Calculated properties

Within HSE06@PBE, Ga2BAs3 (Imm2) (-3% biaxial strain in the (010) plane, other dimensions held) is found to have a theoretical E<sub>gap</sub> of 1.0 eV.

Within PBEsol, TiPdSi<sub>2</sub> (P2<sub>1</sub>/m) is found to have a shortest Ti–neighbor distance in the first coordination shell of 2.554 Å and a longest Ti bond length in the first coordination shell of 2.737 Å.

tin monoxide (Pmn2<sub>1</sub>) (-1% uniaxial strain along [001]) was studied in revPBE+D3(BJ) (remark: doubtful: it relaxed to a cell whose proportions differ from the given one's by over 8%), where its average volume per atom equals 18 A^3/atom. Experiment gives unstrained SnO (P4/nmm) a volume of 17.48 Å³/atom (diffraction).

Within PET-OMAD-S (machine-learned potential), PbGe<sub>2</sub> (P-3m1) (remark: without LO-TO splitting) is found to have a highest optical phonon frequency at Γ of 245 cm^-1.

Bi<sub>2</sub>Sb<sub>2</sub>Se<sub>3</sub>Te<sub>3</sub> (Cm) (at 4.5 GPa) was studied in PBE+D3(BJ), where its softest optical mode frequency at q = 0 (negative if unstable) equals 34.41 cm^-1.

Within PBE+D3(BJ), nickel phosphorus trisulfide (C2/m) (+0.5% uniaxial strain along [100]) is found to have an average volume per atom of 18 A^3/atom.

Within PBEsol, MnFeCo2 (P4mm) (-0.5% uniaxial strain along [100]) (remark: doubtful) is found to have a density of electronic states g(E) within roughly 0.2 eV on either side of the Fermi level of 1.502 states/eV per atom, an average band velocity magnitude at E<sub>F</sub> of 2.611 10⁵ m/s, a spin polarization near the Fermi level of -16.57 %, a maximum site-projected spin moment of 1.483 Bohr magnetons, an E<sub>strain</sub> of 0.122 meV/atom and an axial stress under uniaxial loading (tensile positive) of -1.683 GPa.

Within HSE06@PBE, Be4Se3S5 (P1) is found to have a theoretical minimum direct energy gap of 1.678 eV.

Within LDA, RuNb<sub>3</sub>O<sub>8</sub> (Immm) is found to have an average volume per atom of 11 A^3/atom.

InMnO<sub>3</sub> (P6<sub>3</sub>/mmc) (spins alternating (0001) planes) was studied in LDA+U, where its magnetic moment equals 0.0 μB per atom.

Within PBE, ZrTi3O8 (Cmmm) (-0.8% biaxial strain in the (010) plane) is found to have a hole conductivity effective mass (directional harmonic mean) of 2.817 mₑ, an E<sub>strain</sub> of 2.872 meV/atom and a mean biaxial stress (tension positive) of -4.785 GPa.

Within PBE, Cd<sub>5</sub>ZnS<sub>6</sub> (R3) (-3% biaxial strain in the (0001) plane) is found to have a theoretical minimum direct energy gap of 1.220 eV.

HfGeSiN<sub>4</sub> (Pm) was studied in PBEsol, where its average volume per atom equals 13 A^3/atom.

Ta2Se3 (P21/m) was studied in r2SCAN, where its average first-shell bond length around the Ta site equals 2.706 Å.

Ir<sub>4</sub>Cd (R-3m) (+1.5% biaxial strain in the (0001) plane, other dimensions held) was studied in r2SCAN, where its density of electronic states g(E) within roughly 0.2 eV on either side of the Fermi level equals 0.920 states/eV per atom, its E<sub>strain</sub> equals 14.25 meV/atom and its mean biaxial stress (tension positive) equals 9.705 GPa.

strontium lanthanum gallate (I4mm) (-1.5% biaxial strain in the (100) plane) was studied in GW (G0W0 from PBE), where its theoretical E<sub>gap</sub> equals 5.2 eV.